BEEF-vdW gives Pt3Te2 (Cmcm, orthorhombic) a calculated band gap of 0.0 eV.
HSEsol gives MnPtFe6 (P-6m2, hexagonal) a calculated band gap of 0.0 eV.
QSGW predicts that BaSrLi2Sb2 (P-3m1) has a calculated band gap of 1.4 eV.
LDA gives GdZn2SiGe (P4/mmm, tetragonal) a calculated band gap of 0.0 eV.
HSE06 gives GdCu2 (Imma, orthorhombic) ((001) biaxial strain, ε_∥ = +3%, ε_⊥ = 0) a calculated band gap of 0.0 eV.
PBEsol gives CaYB2S6 (R-3, rhombohedral) (under an applied pressure of 1.5 GPa) a calculated band gap of 0.0 eV.
LDA gives Sn3Si5C8 (P3m1, trigonal) a calculated band gap of 0.0 eV.
r2SCAN+D3(BJ) predicts that YLuCl2Br4 (C2, monoclinic) (biaxially strained by +1.5% in the (001) plane) has a calculated band gap of 4.5 eV.
evGW0@r2SCAN gives Se2I (C2/m, monoclinic) a calculated band gap of 1.0 eV.
DD-r2SCANH gives CsBH2F2 (P1, triclinic) a calculated band gap of 9.8 eV.
GLLB-SC gives HfSnO4 (Cmmm) a calculated band gap of 5.0 eV.
r²SCAN predicts that Sc2Ti2Ni7Pd5 (I-42m) has a calculated band gap of 0.0 eV.
r²SCAN predicts that Sc3AlN4 (R-3m, rhombohedral) has a calculated band gap of 0.6 eV.
HISS gives Lu2Ni2O7 (Fd-3m) a calculated band gap of 2.4 eV.
TPSSh gives NaSrSb (P63/mmc) a calculated band gap of 0.3 eV.
PBEsol predicts that AgCu2BiF8 (I-4) (-3.6% uniaxial strain along [110], other dimensions held) has a calculated band gap of 0.0 eV.
LDA predicts that Be3Zn3S4Te2 (P3m1) (+1.5% biaxial strain in the (0001) plane, other dimensions held) has a calculated band gap of 1.2 eV.
non-SCC DFTB+LJ (tight binding) gives C10H8N2 (P2_1/c, monoclinic) (under an applied pressure of 1.5 GPa) a calculated band gap of 3.9 eV.
LDA predicts that Lu2Ge2O5 (P-3m1, trigonal) has a calculated band gap of 0.5 eV.
HISS predicts that HfTi2Ga4 (Immm, orthorhombic) (under an applied pressure of 16 GPa) has a calculated band gap of 0.0 eV.
HSE06 predicts that ZnPbO3 (R3c, rhombohedral) (same cell size and shape as ZnMoO3) has a calculated band gap of 1.4 eV.
HSE06 gives lithium niobate-type zinc metagermanate ((11-20) biaxial strain, ε_∥ = -2.4%, ε_⊥ = 0) a calculated band gap of 4.2 eV.
r²SCAN gives Fe2CoAl2Ga2 (Fmmm, orthorhombic) (biaxially strained by -1.5% in the (001) plane) a calculated band gap of 0.0 eV.
PBEsol predicts that HfTiPt9In (I4/mmm, tetragonal) (under an applied pressure of 2 GPa) has a calculated band gap of 0.0 eV.
HISS predicts that MnAu2 (I4/mmm) has a calculated band gap of 0.0 eV.
Experiment gives AlN (zincblende, F-43m) at ambient pressure a band gap of 5.4 eV (indirect). HSE06 predicts that zinc-blende aluminium nitride (under an applied pressure of 3 GPa) has a calculated band gap of 4.6 eV.
HSE06 gives YScAl2N4 (I-4m2, tetragonal) a calculated band gap of 2.1 eV.
HSE06+D3(BJ) gives SnZrSe2Te2 (Cm) a calculated band gap of 0.0 eV.
PBEsol+DMFT predicts that Mn2Cr3AlS8 (R-3m, rhombohedral) has a calculated band gap of 1.4 eV.
N12-SX predicts that ZrIrAs (P4_2/mmc, tetragonal) has a calculated band gap of 0.0 eV.
r2SCAN+D3(BJ) predicts that C7H7BrN2S (P-1, triclinic) (under an applied pressure of 3 GPa) (remark: doubtful: the cell isn't fully relaxed) has a calculated band gap of 3.3 eV.
In experiments on unstrained Ti2O3 (corundum, R-3c), the band gap is 0.2 eV (optical conductivity). r²SCAN gives corundum-type dititanium trioxide (-1.5% uniaxial strain parallel to [1-100]) a calculated band gap of 0.0 eV.